GaCoMn2 [P4mm, tetragonal], with the lattice vectors of Mn2CoAl; mTASK; calculated bandgap energy 0.00 eV; vs experiment: unstrained GaCoMn2 (F-43m): band gap = 0 eV (metallic, no gap)